DFT results

Task: estimate the PBEsol+SOC result for the point defect V_{Ga}^{0} (site 1 of 4) in Ga4Al2N5P (space group #8) (simulation box of 36 atoms).
Answer: largest single-site spin moment (m_max) 0.267 μB and maximum on-site orbital magnetic moment (absolute value) 0.000 μB

Q: What does BLYP give for Zn2CrAl3O8 (space group R-3m)?
A: The largest single-site spin moment (m_max) is 2.693 μB.

Task: estimate the r2SCAN+rVV10 result for the (11-20) surface of LiMnIrO6 (space group P312) (5.0 Å film).
Answer: largest single-site spin moment (m_max) 1.569 μB

Q: What does TASK give for LaMnSbO6 (space group P312)?
A: The largest single-site spin moment (m_max) is 3.071 μB.

Q: What does DFT (PBEsol) give for Cs2RhF4Cl2 (space group I4/mmm)?
A: The largest single-site spin moment (m_max) is 0.600 μB.

Task: estimate the BEEF-vdW result for a thin (010)-oriented layer of Ca2VO4 (roughly 14 angstroms thick, using the ordered phase's crystallographic axes).
Answer: largest single-site spin moment (m_max) 0.990 μB

Task: estimate the DFT (r2SCAN) result for a (001) slab of LiUN2 (space group #141) (11.0 Å thick).
Answer: largest single-site spin moment (m_max) 1.096 μB

Q: What does r2SCAN+rVV10 give for the point defect Cl_{O} (site 2 of 3) in La2WO6 (space group #14) (dopant: Cl, 8.33%) (remark: doubtful: differences from other cells or methods may come from unequal k-meshes, smearings or other settings)?
A: The largest single-site spin moment (m_max) is 0.348 μB.

Q: What does DFT (PBEsol) give for BaCoSO (space group #11)?
A: The largest single-site spin moment (m_max) is 1.727 μB.
As measured, BaCoSO (orthorhombic, BaZnSO type, Cmcm) has an ordered moment of 2.75 μB (for Co, neutron powder diffraction).

Q: What does DFT (r2SCAN) give for the point defect V_{Cs}^{0} in cubic perovskite cesium cadmium chloride (simulation box of 40 atoms)?
A: The largest single-site spin moment (m_max) is 0.034 μB.

Q: What does rMS-RPBEl give for MnAuO3 (space group #11) (remark: not the ground state)?
A: The largest single-site spin moment (m_max) is 3.624 μB.

Q: What does BEEF-vdW give for EuMg2H6 (space group #123)?
A: The largest single-site spin moment (m_max) is 6.631 μB.

Q: What does r2SCAN+D3(BJ) give for the point defect V_{In}^{0} (site 3 of 4) in In4Al3P5Sb2 (space group #8) (simulation box of 42 atoms)?
A: The largest single-site spin moment (m_max) is 0.116 μB.

Task: estimate the DFT (r2SCAN) result for NpO2 (neptunium dioxide) (space group #225).
Answer: largest single-site spin moment (m_max) 2.694 μB

Q: What does r2SCAN+rVV10 give for CrSbSe3 (space group Pnma)?
A: The largest single-site spin moment (m_max) is 3.055 μB.

Q: What does r2SCAN+rVV10 give for a (001) slab of pyroxene-type iron metagermanate (5.0 Å thick)?
A: The largest single-site spin moment (m_max) is 3.436 μB.

Task: estimate the HISS result for the (001) surface of LaCrS3 (space group Pnma) (13.0 Å film).
Answer: largest single-site spin moment (m_max) 3.043 μB

Q: What does DFT (PBEsol) give for a (10-10) slab of Ba2PrSbO6 (space group #148) (3.5 Å thick) (remark: doubtful: the result may have an error that comes from the set-up or the analysis)?
A: The largest single-site spin moment (m_max) is 1.309 μB.

Task: estimate the r2SCAN+rVV10 result for a neutral Li interstitial in AlCl3 (space group R-3) (32-atom cell).
Answer: largest single-site spin moment (m_max) 0.063 μB

Task: estimate the DFT (PBEsol) result for a (11-20) slab of PbMn2Cl6 (space group #162) (12.9 Å thick) (remark: doubtful: the result may have an error that comes from the set-up or the analysis).
Answer: largest single-site spin moment (m_max) 4.403 μB

Q: What does DFT (r2SCAN) give for CrCdO6I (space group #149) (remark: not the ground state)?
A: The largest single-site spin moment (m_max) is 2.509 μB.

Task: estimate the DFT (PBEsol) result for KEuPdO3 (space group #12).
Answer: largest single-site spin moment (m_max) 6.138 μB

Task: estimate the hybrid DFT (HSE06) result for the (111) surface of Fe (space group Fm-3m) (7.9 Å film) (remark: doubtful).
Answer: largest single-site spin moment (m_max) 3.069 μB

Task: estimate the DFT (PBEsol) result for the point defect Ti_{Ag} in orthorhombic AgCNS (substituted fraction x = 1/8).
Answer: largest single-site spin moment (m_max) 1.121 μB

Task: estimate the HLE16 result for a (11-20) slab of BaFeTeO6 (space group #149) (10.2 Å thick).
Answer: largest single-site spin moment (m_max) 3.505 μB

Task: estimate the r2SCAN+D3(BJ)+SOC result for CuSiO3 (copper metasilicate) (space group #51) (remark: not the ground state).
Answer: largest single-site spin moment (m_max) 0.693 μB and maximum on-site orbital magnetic moment (absolute value) 0.026 μB

Task: estimate the DFT (r2SCAN) result for Cs2IrPdO6 (space group P-3m1) (remark: not the ground state).
Answer: largest single-site spin moment (m_max) 1.240 μB

Q: What does hybrid DFT (HSE06) give for the (11-20) surface of hexagonal CsVCl3 (space group P63/mmc) (7.2 Å film) (remark: not the ground state)?
A: The largest single-site spin moment (m_max) is 2.618 μB.

Task: estimate the B3PW91 result for K2MnF5 (potassium pentafluoromanganate(III)) (space group #123) (remark: not the ground state).
Answer: largest single-site spin moment (m_max) 3.743 μB

Task: estimate the DFT (r2SCAN) result for Ga substituting for Pb in tetragonal PbTiO3 (space group P4mm) (25% Ga) (remark: doubtful: two programs disagree under PBEsol).
Answer: largest single-site spin moment (m_max) 0.392 μB

Task: estimate the DFT (PBEsol) result for the (010) surface of FeBi2HfO6 (space group P21/c) (6.0 Å film).
Answer: largest single-site spin moment (m_max) 3.462 μB

Task: estimate the DFT (r2SCAN) result for RbFeSe2 (space group #15).
Answer: largest single-site spin moment (m_max) 3.429 μB
As measured, RbFeSe2 (C2/c) has an ordered moment of 2.66 μB (for Fe, moment perpendicular to chain).